Calculated properties

crystal & space group & method & modulus of rigidity (G) [GPa] & Young's modulus (Y) [GPa] & measured \\
\hline
rhombohedral YOF & R$\bar{3}$m, No. 166 & r²SCAN+rVV10 & 71 & 185 & - \\
Ta$_2$S & Pbcm, No. 57 & r²SCAN & 79 & 202 & - \\
rhombohedral Bi$_2$Te$_3$ & R$\bar{3}$m, No. 166 & r²SCAN & 13 & 32 & shear modulus = 18 GPa (polycrystal, 300 K, resonant ultrasound), Young's modulus = 32.4 GPa (single crystal, bulk, nanoindentation) \\
Sr$_3$P$_2$ & I$\bar{4}$2d, No. 122 & r²SCAN & 23 & 56 & - \\